Crystal & Symmetry & Case & expt. & Theory & Calculated energy band gap [eV] \\
\hline
1T-hafnium ditelluride & P-3m1 & pressurized to 0.5 GPa & - & HSE06+D3(BJ) & 0.0 \\
Ag2CaSe2 & P-3m1 & - & - & HSE12s & 1.6 \\
ordered CuGa0.5Al0.5Te2 & I-4 & - & CuGa0.5Al0.5Te2 (alloy, I-42d): band gap = 1.45 eV (nanostructure) & mBEEF & 0.9 \\
Te2O2I7Br & P1 & - & - & LDA & 1.3 \\
rock-salt NaBr & Fm-3m & at 1.5 GPa & NaBr (NaCl structure, Fm-3m) at ambient pressure: band gap = 7.5 eV & HSE06@PBE & 5.5 \\
LiZnAs (lithium zinc arsenide) & Cmc2_1 & - & LiZnAs (F-43m): band gap = 1.51 eV (300 K, optical absorption edge) & vdW-DF-cx & 0.5 \\
ordered Rb0.5Li0.5GaS2 & I-4 & - & - & PBE0 & 4.3 \\
TaMo2S2Se4 & P3m1 & - & - & HSE06 & 0.0 \\
Tl3Y2AcTe6 & C2/m & - & - & HSE06 & 1.4 \\
LuRbS2 & P6_3/mmc & at the lattice parameters of RbScS2 & LuRbS2 (R-3m): band gap = 4.0 eV (doped, band edge in photoluminescence excitation) & HSE06 & 3.1 \\
BiCuOTe & P4/nmm & - & band gap = 0.4 eV (approximate value) & PBEsol & 0.0 \\
Pt (platinum) & - & (111)-plane biaxial strain: +0.75% & unstrained Pt (Fm-3m): band gap = 0 eV (a metal, no gap) & PBEsol & 0.0 \\
rocksalt tin monotelluride & Fm-3m & - & band gap = 0.2 eV & PBEsol+SOC & 0.2 \\
HgZnSe2 & Cm & at 1 GPa & - & HSE06 & 1.0 \\
Hf2ZrSSe5 & P3m1 & - & - & HSE06 & 1.1 \\
Ga2ZnSiAs4 & I-42m & - & - & r²SCAN+D4 & 1.3 \\
B5P2AsSb2 & C2 & - & - & HSE06 & 1.7 \\
HfSnSe4 & Cmmm & - & - & TM & 0.0 \\
NiPt & R-3m & - & Pt0.5Ni0.5 (alloy, disordered fcc, Fm-3m): band gap = 0 eV (a metal, no gap) & TASK & 0.0 \\
AcSeBr & P4/nmm & - & - & r²SCAN-L & 2.9 \\
HfZrAu2 & P4mm & - & - & rev-vdW-DF2 & 0.0 \\
ZrSi2C3 & Imm2 & (100)-plane biaxial strain: -1.2% & - & PBEsol+SOC & 0.2 \\
ZrGeO4 & Cmmm & +0.8% biaxial strain in the (010) plane & - & DD-r²SCANH & 3.7 \\
CsKBrI & R3m & - & - & HSE06 & 4.8 \\
IrMo & P4/mmm & - & IrMo (Pmma): band gap = 0 eV (a metal, no gap) & r²SCAN+SOC & 0.0 \\
Bi2La2O4SeS & Pm & - & - & LDA & 2.3 \\
NbNaO2 & R3m & - & - & r²SCAN+D3(BJ)-ATM & 1.7 \\
GaIn3NSb3 & R3m & - & - & PBEsol & 0.0 \\
HfZrN2O & I4mm & +0.5% uniaxial strain along [110] & - & DD-r²SCANH & 3.3 \\
Cu2As & P4/nmm & - & - & LDA & 0.0 \\
TiSiC2 & P-4m2 & at 5 GPa & - & PBEsol & 0.4 \\
YAu2As2 & P-3m1 & - & - & AM05 & 0.0 \\